HSE12s predicts that orthorhombic In3SbSe2 (Immm) (at 0.5 GPa) has a computed bandgap of 0.0 eV. hybrid DFT (HSE06) predicts that monoclinic Hg2Zn4Se4TeS (Cm) has a computed lowest direct bandgap of 0.703 eV. DFT (r2SCAN) gives trigonal ordered In0.25Ga0.25Al0.5N (P3m1) an average volume per atom of 12 Å³ per atom. DFT (r2SCAN) predicts that orthorhombic ordered Hf0.5Zr0.5O2 (Pmmn) ([010]–[100] shear strain: +1.5%) has a strain-induced change in total energy of 1.396 meV per atom and a shear component of the stress tensor of 2.663 GPa. SevenNet-0 (machine-learned potential) predicts that tetragonal ZnIrNb2 (P4/mmm) (remark: doubtful: it relaxed to a cell whose proportions differ from the given one's by over 8%) has a compression modulus of 157 GPa. DFT (PBEsol) predicts that monoclinic Pd4HfLu3 (Cm) has a density of states N(E) averaged over approximately EF ± 0.4 eV of 0.574 states/eV per atom and an energy of mixing ΔE_mix (reference states: LuPd and HfPd, both in space group Cmcm) of 10.90 meV per atom. r2SCAN+D3(BJ) gives rhombohedral NbCsI6 (R-3m) (remark: doubtful) a direction-averaged optical dielectric constant of 6.495 and a long-wavelength refractive index n∞ averaged over polarisation directions of 2.549. DFT (PBEsol) predicts that ceria (CeO2) (Fm-3m) (+1.5% biaxial strain in the (111) plane) has an average volume per atom of 13 Å³ per atom. Experimentally, unstrained CeO2 (Fm-3m) has a volume of 13.20 Å³/atom (diffraction). SCAN predicts that LiTiNO (Pmmn) has a computed lowest direct bandgap of 1.417 eV. r2SCAN+D3(BJ) gives trigonal AlGa4YN6 (P3m1) a computed lowest direct bandgap of 2.383 eV. HSE12 gives K2Sn2PSb (P3m1) a computed lowest direct bandgap of 0.830 eV. r2SCAN-L gives orthorhombic WMoO5 (Amm2) a density of states N(E) averaged over approximately EF ± 0.2 eV of 0.317 states/eV per atom.